Compound & Symmetry & Case & Functional & Remark & Result & expt. \\
\hline
alpha-Fe & - & - & PBE & - & volume 11 Å³ per atom & volume 11.78 Å³/atom (298 K, diffraction) \\
ordered Si$_{0.5}$Ge$_{0.5}$ & I$\bar{4}$m2 & substitutional arsenic impurity at the germanium site (next to 2 Ge and 2 Si), 6.67% As & r2SCAN & - & lattice constant a 3.921 Å; lattice constant c 16.66 Å; mean distance from the doped site to its 4 nearest neighbours 2.460 Å; change in volume per atom -0.082 % & - \\
TiRuNiAl & P4mm & (110) surface, 8.7 Å film & PBE & - & computed band gap 0.0 eV & - \\
rutile SnO$_2$(110) surface & - & 6.7 Å film & LDA & - & electron affinity 6.9 eV & SnO2 (P42/mnm): electron affinity 4.3 eV \\
NiO & R$\bar{3}$m & substitutional gold impurity at the nickel site, under -3% of biaxial strain in the (0001) plane, 1 in 14 & PBE & - & computed widest gap near the Fermi level 0.239 eV & undoped NiO (R-3m): band gap 3.86 eV (powder, diffuse reflectance) \\
CoNiO$_2$ & R$\bar{3}$m & - & PBEsol & - & density of states within about 0.4 eV of the Fermi level 0.700 states/eV per atom; spin polarisation near the Fermi level -70.60 %; largest spin moment on one atom 2.324 μB & - \\
ordered HfSSe$_{0.5}$Te$_{0.5}$ & P3m1 & substitutional yttrium impurity at the hafnium site (6-fold site), 1 in 8 & r²SCAN+D3(BJ) & - & substitution energy -0.4 eV & - \\
Ni4AgZn5 & P4/mmm & - & WC & doubtful: it includes the strain energy of another functional's geometry & formation energy -0.2 eV per atom & - \\
HfWN$_2$ & P$\bar{6}$m2 & - & PBE & - & formation energy -0.9 eV per atom & - \\
NbSnS$_4$ & P3m1 & neutral niobium monovacancy, 24-atom cell & r²SCAN+D3(BJ) & - & density of states within about 0.4 eV of the Fermi level 0.178 states/eV per atom & - \\
ZrNbN$_2$ & P$\bar{3}$m1 & substitutional carbon impurity at the nitrogen site (next to 6 Nb), 1 in 16 & PET-OMat-S (machine-learned potential) & - & substitution energy 1.2 eV & - \\
ordered Ge$_{0.5}$Si$_{2.5}$N$_4$ & Pm & neutral silicon monovacancy (site 2 of 5), 28-atom cell & PBE & doubtful: the moment doesn't fit the electron count, so bands are partly filled on this k-mesh & net spin moment of the cell 1.735 μB; largest spin moment on one atom 0.638 μB & - \\